DFT results

Hf2Ti3Ir in R-3m was studied in DFT (LDA) (remark: doubtful: it includes the strain energy of another functional's geometry), where its formation enthalpy equals -0.42 eV per atom.
ScAl₂Si in Cmcm, #63 was studied in DFT-PBEsol, where its Debye temperature from elastic constants equals 536.9 K.
HfNb₃CN₃ in P3m1, #156 (with the lattice vectors of HfZr₃CN₃) was studied in DFT-HSE06, where its calculated bandgap equals 0.00 eV.
K₃Tl₂InI₆ in Cm, #8 was studied in WC, where its hole eff. mass (directional harmonic avg.) equals 1.397 m_0 and its enthalpy of mixing ΔH_mix from the R3m end members KTlI₂ and KInI₂ equals -0.027 meV atom⁻¹.
Within vdW-DF-cx, chalcopyrite CuInS₂ in I4̄2d, #122 ((001)-plane biaxial strain: +3%) is found to have an average volume per atom of 21.8 Å³ per atom. As measured, unstrained CuInS2 (I-42d) has a volume of 21.04 Å³/atom (diffraction).
Within HSEsol, Cr₂Ni in Fmmm, #69 (with the lattice vectors of Nb₂Ni) (remark: without LO-TO splitting) is found to have a highest phonon wavenumber at q = 0 (without LO–TO splitting) of 195 cm^-1.
ordered CuScS₀.₅Te₁.₅ in C2, #5 ((100)-plane biaxial strain: +1.5%) was studied in r2SCANh+SOC, where its calculated smallest direct gap equals 1.137 eV, its energy relative to the unstrained structure equals 3.054 meV atom⁻¹ and its mean in-plane normal stress in the tension-positive convention equals 1.350 GPa.
Mo₃Cu₂Al in P4/mmm, #123 was studied in r2SCAN-L, where its average volume per atom equals 14.3 Å³ per atom.
Within DFT-HSE06, KHF₂ in R3̄m, #166 (remark: doubtful: it includes the strain energy of another functional's geometry) is found to have a formation enthalpy of -2.37 eV per atom. In experiments on KHF2 (alpha), the formation enthalpy is -927.68 kJ/mol (298 K).
Within DFT-PBEsol, BaScGaTe₄ in P4̄2m, #111 is found to have a bulk modulus of 24 GPa.
Within DFT-r2SCAN, ordered IrSbSe₀.₇₅S₀.₂₅ in R3, #146 is found to have a formation enthalpy of -0.55 eV per atom.
ordered ZrS₀.₅Se₀.₅Te in P3m1, #156 (+1% strain applied along the [112̄0] axis) was studied in HSE06+D3(BJ), where its average volume per atom equals 25.5 Å³ per atom.